Calculated properties

fcc aluminium(111) slab, film thickness 14.0 Å by DFT-PBE → E_vac − E_F 4.01 eV [experiment: work function = 4.3 eV (single crystal, (111) face)]
trigonal HfCu₂P₂ (space group P3̄m1, No. 164), neutral copper self-interstitial (Cuᵢ), 30-atom supercell, elemental reference states by WC (remark: doubtful: it includes the strain energy of another functional's geometry) → formation energy E_f 0.91 eV
CdP2 (space group Pna21), neutral P vacancy (site 1 of 2), 24-atom cell by hybrid DFT (HSE06) → calculated max. energy gap near E_F 0.662 eV, calculated gap between the highest occupied and lowest unoccupied levels 0.566 eV, M_tot per cell 1 μ_B, max. atomic spin moment m_s 0.223 μ_B [experiment: undoped CdP2 (P43212): band gap = 2.02 eV (single crystal, 293 K)]
ZnSiN2 (space group R-3m), (11-20) surface, 5.6 Å film by DFT-PBEsol → mean nearest-neighbour (NN) spacing 1.832 Å, film thickness (nucleus to nucleus) 4.556 Å, closest atom–atom distance 1.736 Å
tetragonal sodium iron arsenide (NaFeAs) (space group P4/nmm, No. 129) by PET-MAD-S 1.6 (machine-learned potential) → volume per atom 17.3 Å³/atom
tetragonal lithium iron arsenide (LiFeAs) (space group P4/nmm, No. 129), (100) facet, film thickness 7.5 Å by DFT-PBE (remark: doubtful) → surface energy 1.42 J/m^2
monoclinic ordered In₀.₈Al₀.₂P₀.₂As₀.₈ (space group Cm, No. 8), neutral arsenic vacancy (V(As)) (site 2 of 4), supercell of 30 atoms by DFT (r2SCAN) → calculated max. energy gap near E_F 0.280 eV, calculated gap between the highest occupied and lowest unoccupied levels 0.000 eV
cubic Ni₆PtFe (space group Fm3̄m, No. 225) by LDA (VWN) → density of states N(E) averaged over approximately E_F ± 0.4 eV 1.236 states/eV per atom, spin polarization near E_F -49.31 %, max. atomic spin moment m_s 2.931 μ_B